- BeZnTe2 (space group Cm, No. 8): r²SCAN mean electronic relative permittivity 7.367, long-wavelength refractive index (mean over directions) 2.714
- AgCuSc2S4 (space group I-42m): r²SCAN mean electronic relative permittivity 6.753, long-wavelength refractive index (mean over directions) 2.599
- zinc-blende BeSe (space group F-43m), at 5 GPa: r²SCAN mean electronic relative permittivity 5.644, long-wavelength refractive index (mean over directions) 2.376, birefringence (extraordinary less ordinary index) 0.000 [measured: BeSe (F-43m) at ambient pressure: electronic permittivity 6.1]
- CsRbNa2ZrTiO6 (space group Amm2, No. 38): GGA-PBEsol mean electronic relative permittivity 3.422, long-wavelength refractive index (mean over directions) 1.850